Calculated properties

ordered SnSi1.5Ge1.5C [P3m1] was studied in DFT-PBE (remark: doubtful: the cell and its end members may not have kept one structure), where its energy relative to the composition-weighted average of Sn2Si3C5 and Sn2Si3Ge5 in their P3m1 forms equals 267.4 meV atom⁻¹. Ba2FeNiF8 [Cm] was studied in DFT-PBE (remark: doubtful), where its density of states N(E) averaged over approximately E_F ± 0.4 eV equals 0.286 states/eV per atom and its degree of spin polarisation around E_F equals -100 %. Within DFT-PBEsol, the (11-20) surface of AuCuSn2 [P-3m1] (8.6 Å film) (remark: doubtful: it includes the strain energy of another functional's geometry) is found to have a surface energy of 0.9 J m⁻². In_Ge (site 2 of 3) in ordered Sn0.25Ge0.75 [P-3m1] (site fraction 1/24) was studied in DFT-PBEsol (remark: doubtful), where its total spin moment m_s of the cell equals 0.207 μ_B and its largest single-site spin moment (m_max) equals 0.012 μ_B. Within HSE06@PBE, the 4H-ZnS(11-20) surface [P63mc] (d_slab = 3.8 Å) is found to have a valence band maximum below the vacuum level of 7.0 eV. Experimentally, ZnS (phase not stated) has an ionisation energy of 7.5 eV. Within DFT-PBE, an ultrathin sheet of ordered Zr0.5Ti0.5Se2 is found to have a theoretical E_g of 0.0 eV. Within DFT-PBEsol, MgCuAl2 [Cmcm] is found to have an a-axis lattice constant of 3.980 angstrom, a unit-cell parameter b of 9.228 angstrom, a length of lattice vector c of 7.047 angstrom, a mass per unit volume of 3.639 g/cc, a mean distance to the closest neighbouring atom of 2.520 angstrom and a closest atom–atom distance of 2.485 angstrom. As measured, it has a = 4.012, b = 9.265, c = 7.124 Å (diffraction, on the paper's own axes). Within LDA (VWN), Ga_W in WS2 [P63/mmc] (25% Ga doping) is found to have a theoretical gap between the highest occupied and lowest unoccupied levels of 0.000 eV. Within DFT-PBEsol, the (11-20) surface of HgZn4Se3Te2 [R3m] (4.2 Å film) is found to have a surface energy of 0.2 J m⁻². Within r²SCAN+rVV10, the WGe2(001) surface [I4/mmm] (d_slab = 16.4 Å) is found to have a density of states N(E) averaged over approximately E_F ± 0.2 eV of 0.498 states/eV per atom. ordered Si0.75Ge0.25 [P-4m2] was studied in DFT-r2SCAN, where its a-axis lattice constant equals 3.884 angstrom and its length of lattice vector c equals 5.486 angstrom. Within DFT-PBEsol, ordered Mg0.25Cd0.75Te [R3m] is found to have a formation energy of -0.5 eV/atom.